Crystal & Space group & Case & Functional & Remark & E_form [eV/atom] & experimental value \\
\hline
V2ZnMgF10 & C2 & - & GGA-PBEsol & - & -2.83 & - \\
magnesium peroxide (MgO2) & Pa-3 & - & MACE-MPA-0 (machine-learned potential) & - & -1.84 & formation enthalpy -148.9 kcal/mol (298 K) \\
ReSTe & P-6m2 & - & r2SCAN meta-GGA & doubtful: it includes the strain energy of another functional's geometry & -0.01 & - \\
CdGeAs4C2 & P-6m2 & - & GGA-PBEsol & - & 0.82 & - \\
PdCoB & Fmmm & - & GGA-PBEsol & - & -0.05 & - \\
RhZrSr3O7 & I4mm & - & r2SCAN meta-GGA & doubtful: it includes the strain energy of another functional's geometry & -2.73 & - \\
kesterite SnHgCu2Se4 & - & - & PBEsol+D3(BJ) & - & -0.14 & - \\
Al3TaHfC4 & P-6m2 & - & GGA-PBEsol & - & -0.42 & - \\
ordered Si0.5Ge0.125Sn0.375 & P2 & - & WC & doubtful: it includes the strain energy of another functional's geometry & 0.13 & - \\
ordered PbSe0.125Te0.875 & C2/m & - & GGA-PBE & - & -0.43 & - \\
V3WO8 & C2/m & - & vdW-DF-C09 & doubtful: it includes the strain energy of another functional's geometry & -2.67 & - \\
Mo2S3Se & Pmc21 & - & rev-vdW-DF2 & - & -0.94 & - \\
Mo2NbSi6 & C2/m & - & GGA-PBE & - & -0.48 & - \\
NaLiBa2Bi2 & P-62m & - & GGA-PBEsol & doubtful: it includes the strain energy of another functional's geometry & -0.81 & - \\
NbW3Si4 & Pmm2 & - & GGA-PBEsol & - & -0.20 & - \\
InSb2Ga3N6 & P31m & - & GGA-PBE & doubtful: it includes the strain energy of another functional's geometry & 0.22 & - \\
AgLiN2O4 & Cm & - & GGA-PBE & - & -0.52 & - \\
Lu2TaNbO8 & P2 & - & LAK & doubtful: it includes the strain energy of another functional's geometry & -3.51 & - \\
germanium telluride (GeTe) & F-43m & - & LAK & - & 0.24 & GeTe (R3m): formation enthalpy -7.8 kcal/mol (298 K) \\
Co3IrSi8 & Cmmm & - & SevenNet-0 (machine-learned potential) & - & -0.46 & - \\
Cu3Pt & Pm-3m & - & GGA-PBEsol & - & -0.12 & formation enthalpy -43.2 kJ/mol \\
GaInN2 & R3m & - & PET-OMat-S (machine-learned potential) & - & -0.17 & - \\
PbAlBa & P-6m2 & - & PET-MAD-S 1.6 (machine-learned potential) & - & -0.47 & - \\
CaPb2I6 & P3m1 & - & PBE+D3(BJ) & - & -1.28 & - \\
ordered WS1.25Se0.75 & Pm & ordered Pm structure with 55% unlike-atom pairs & PBE+D3(BJ) & - & -0.80 & - \\
GeScInSe4 & I-4m2 & - & GGA-PBE & doubtful: it includes the strain energy of another functional's geometry & -0.71 & - \\
W3ReFe8 & P3m1 & - & SevenNet-0 (machine-learned potential) & - & -0.16 & - \\
Ga2In4PNAs4 & C222 & - & GGA-PBE & - & -0.15 & - \\
γ-silicon nitride & - & - & PBEsol+D3(BJ) & doubtful: it includes the strain energy of another functional's geometry & -1.31 & formation enthalpy -776 kJ/mol (powder, oxide melt drop solution calorimetry) \\
MoWTa2C4 & Amm2 & - & RPBE & doubtful: it includes the strain energy of another functional's geometry & -0.21 & - \\
Zr2PbCaO6 & I-42m & - & GGA-PBEsol & - & -2.92 & - \\
Sn2HfGeO8 & Cmm2 & - & r2SCAN meta-GGA & - & -2.34 & - \\